At the PBEsol level, PtNi2Al3 (Fmm2) (+1.2% uniaxial strain along [100]) shows a cell volume per atom of 13 Å3/atom.

According to PBE+D2, α-MgCl2 (R-3m) (-1.2% biaxial strain in the (0001) plane) has a lowest optical phonon frequency at Γ (imaginary shown as negative) of 152.4 cm^-1.

According to PBEsol, tetragonal ordered Zr0.5Ti0.5O2 (P-4m2) (at 5 GPa) (remark: doubtful) has a harmonic average of the effective mass of holes over crystal directions of 1.512 m₀.

At the PBE level, a freestanding sheet of AlGa5Se6 (in-plane εxx = εyy = -1.5%) (remark: doubtful) shows an electron affinity of 3.6 eV.

According to PBEsol, BaSrTi2O6 (P4mm) (-1.5% biaxial strain in the (001) plane) has a cell length a of 3.870 Å, a unit-cell parameter c of 8.074 Å, a density of 5.722 g/cm^3, an average nearest-neighbor distance of 2.057 Å, a shortest Sr–neighbor distance in the first coordination shell of 2.667 Å and a longest Sr–neighbour distance in the first coordination sphere of 2.840 Å.

According to PBEsol, a freestanding sheet of NiO has a magnetic moment per atom of 0.5 μB per atom.

According to PBE, orthorhombic Au3Ag (Pmmn) has a DOS near EF (about ±0.2 eV) of 0.341 states/eV per atom.

According to MACE-MPA-0 (machine-learned potential), VRh3 (Pm-3m) (+0.8% uniaxial strain along [001]) has a strain energy Es of 0.829 meV atom⁻¹ and a stress along the uniaxial loading direction (positive for tension) of 2.399 GPa.

At the PET-OMat-S (machine-learned potential) level, Cd2AsI (R3m) shows a C44 of 3.01 GPa and a Poisson's ratio νH in the Hill approximation of 0.313.

According to PBE, Li2SbOF5 (P31) has an average electron effective mass of 0.86 m₀.

According to LDA, rhombohedral Cu2Zn3O5 (R3m) has a magnetic moment per atom of 0.0 μB per atom.

At the rSCAN level, B2 PdAl (Pm-3m) (+1% equibiaxial strain in (110)) shows a DOS near EF (about ±0.2 eV) of 0.306 states/eV per atom and an average vF of 10.92 10⁵ m/s.

At the PBE+D3(BJ) level, SnZnO2 (P4mm) shows a harmonic average of the effective mass of holes over crystal directions of 1.059 m₀.

At the r2SCAN level, Sc2GaN3 (P-3m1) (at 3 GPa) shows a theoretical VBM–CBM gap of 1.2 eV.

At the PBE0 level, B2 TlBr shows a theoretical direct gap Eg,dir of 2.931 eV. When it is measured, the smallest direct gap is 3.05 eV (optical).

According to MACE-MPA-0 (machine-learned potential), orthorhombic CsScOS (Pmm2) has a ΔHf of -2.0 eV/atom.

According to GW (G₀W₀@PBE), B3 AgBr has a theoretical VBM–CBM gap of 2.2 eV. Experimentally, AgBr (Fm-3m) has a band gap of 2.69 eV (4.2 K, optical absorption).

According to PBE, orthorhombic GaTa (Cmmm) (+3% strain along [010], no Poisson relaxation) (remark: without LO-TO splitting) has a highest phonon wavenumber at q = 0 (without LO–TO splitting) of 224 cm^-1.

At the PBE level, zinc-blende CdS (at 3 GPa) shows a linear birefringence (e-ray index minus o-ray index) of 0.000. Experiment gives CdS (P63mc) at ambient pressure a size of the birefringence of 0.014 (single crystal, at 550 nm).

At the PBE+D3(BJ) level, a freestanding sheet of InSe shows a valence band maximum below the vacuum level of 6.0 eV.

According to LDA, BN (P-6m2) (-2.4% biaxial strain in the (0001) plane, other dimensions held) (remark: without LO-TO splitting) has a highest phonon wavenumber at q = 0 (without LO–TO splitting) of 1535 cm^-1. As measured, unstrained BN (hexagonal layered (h-BN), P63/mmc) has a highest zone-centre phonon of 1365 cm⁻¹ (powder, Raman spectroscopy).

At the PBE+D3(BJ) level, WMoSeTe3 (P3m1) shows a theoretical direct gap Eg,dir of 1.091 eV.

At the PET-OMat-S (machine-learned potential) level, cubic ScZn3Ag4 (Im-3m) shows a ΔHf of 0.0 eV/atom.

According to SevenNet-0 (machine-learned potential), tetragonal LuSiGeTaO8 (I-4m2) has a lowest optical phonon frequency at Γ (imaginary shown as negative) of 106.5 cm^-1.